First-principles data

Ba2NdBiO6 (C2/m), (100) surface, ending in 2 O over NdBi, from the bulk band edges | r2SCAN (remark: 4f levels left out) | ionization potential: 5.44 eV
ZrS (I4_1md), (101)-oriented surface, top layer a half layer of S, then Zr, from the bulk band edges | r2SCAN | ionization potential: 3.74 eV
Zn2O(SO4) (C2/m), (100)-oriented surface, top layer 2 O, then Zn, from the bulk band edges | HSE06 | ionization potential: 8.36 eV
andalusite-type Al2GeO5, (121)-oriented surface, top layer Al (out of AlO), then 2 O (out of Al2Ge2O7), Al, O, Al2Ge2O5 (out of Al2Ge2O7), O (out of AlO) and O, from the bulk band edges | HSE06 | ionization potential: 8.44 eV
cubic perovskite CsGeBr3, (221)-oriented surface, top layer a half layer of GeBr2, then CsBr, from the bulk band edges | HSE06 | ionization potential: 4.35 eV
La4O4Se2S (Amm2), (010)-oriented surface, top layer 2 Se (out of La4O4Se2S), then La4O4Se2 (out of La4O4Se2S) and La4O4Se2S, from the bulk band edges | r2SCAN | ionization potential: 5.76 eV
Ba2CaB6O12 (R-3c), (10-110)-oriented surface, top layer O, then O and O, from the bulk band edges | HSE06 | ionization potential: 7.63 eV
NiAu2F8 (P2_1/c), (010)-oriented surface, top layer F, then AuF2 (out of AuF3), F (out of AuF3) and Ni, from the bulk band edges | r²SCAN+U | ionization potential: 9.27 eV
GeV4S8 (F-43m), (110)-oriented surface, top layer S, then a half layer of S and V, from the bulk band edges | r2SCAN | ionization potential: 5.37 eV
AlVMoO7 (Pnma), (010)-oriented surface, top layer 2 O, then AlVMoO3, from the bulk band edges | r2SCAN | ionization potential: 8.86 eV
Be2Sn2As3P (C2), (11-1) surface, ending in As over BeSn, from the bulk band edges | r2SCAN | ionization potential: 5.06 eV
Ba4HfO6 (R-3c), (10-11) surface, ending in O over 2 Ba, from the bulk band edges | r2SCAN | ionization potential: 3.23 eV
Zr2SeS3 (C2/m), (201)-oriented surface, top layer S, then S, Zr, S and Zr, from the bulk band edges | r²SCAN+rVV10 | ionization potential: 6.59 eV [measured: ZrS1.5Se0.5 (alloy, P-3m1): ionisation energy 6.74 eV ((001) face, photoemission threshold)]
AgCSO3F3 (R-3), (0001)-oriented surface, top layer 3 F, then C, from the bulk band edges | HSE06 | ionization potential: 7.87 eV
Be2Si2As3P (C2), (100)-oriented surface, top layer a half layer of As, then BeSi, from the bulk band edges | HSE06 | ionization potential: 5.91 eV
ZnPt(CN)4 (P42/mcm), (102) surface, ending in N (out of CN) over C (out of CN) and CN, from the bulk band edges | r2SCAN | ionization potential: 7.58 eV
InSb2S4Cl (C2/m), (20-1)-oriented surface, top layer Cl (out of Sb2Cl), then In, from the bulk band edges | r²SCAN+rVV10 | ionization potential: 6.59 eV
Mg2V3O8 (C2/m), (100) surface, ending in Mg over 2 O, from the bulk band edges | HSE06 | ionization potential: 5.30 eV
RbVF4·2H2O (C2/c), (100)-oriented surface, top layer a half layer of Rb, then H, from the bulk band edges | HSE06 | ionization potential: 5.62 eV
rankinite (Ca3Si2O7), (010)-oriented surface, top layer Ca, then Ca, Ca and 3 O, from the bulk band edges | r2SCAN | ionization potential: 5.36 eV
Ag2ZnSiO4 (Pc), (10-1)-oriented surface, top layer O, then 2 O, from the bulk band edges | r2SCAN | ionization potential: 6.41 eV
Ni9O10 (P-1), (1-10)-oriented surface, top layer O, then Ni, O, Ni and O, from the bulk band edges | r²SCAN+U | ionization potential: 5.53 eV
Li2TaNbO6 (R3), (11-20)-oriented surface, top layer O, then O and O, from the bulk band edges | HSE06 | ionization potential: 9.15 eV
orthorhombic perovskite NdTiO3, (010)-oriented surface, top layer a half layer of NdO, then O, from the bulk band edges | HSE06 (remark: 4f levels left out) | ionization potential: 2.75 eV
CsAgF3 (I4/mcm), (101)-oriented surface, top layer a half layer of CsF, then F, from the bulk band edges | HSE06 | ionization potential: 7.00 eV
Sb2SeS2 (Pnma), (010)-oriented surface, top layer Sb2SeS2, then Sb2SeS2, from the bulk band edges | r²SCAN+rVV10 | ionization potential: 4.59 eV
Li3AuS2 (Ibam), (010)-oriented surface, top layer Li, then S, from the bulk band edges | r2SCAN | ionization potential: 4.13 eV
CaO2 (C2/c), (110)-oriented surface, top layer CaO, then 2 O, from the bulk band edges | r2SCAN | ionization potential: 4.87 eV
In2AlN3 (Cmc2_1), (110)-oriented surface, top layer N, then In, from the bulk band edges | HSE06 | ionization potential: 6.04 eV
AsPO5 (P2_12_12_1), (011)-oriented surface, top layer O, then O, P and 2 O, from the bulk band edges | HSE06 | ionization potential: 9.77 eV
Ba3Sc2O6 (I4/mmm), (101)-oriented surface, top layer ScO, then O, from the bulk band edges | HSE06 | ionization potential: 4.86 eV
Ba3Si4 (P42/mnm), (100) surface, ending in Si over 3 Si, Ba and 4 Ba, from the bulk band edges | HSE06 | ionization potential: 3.97 eV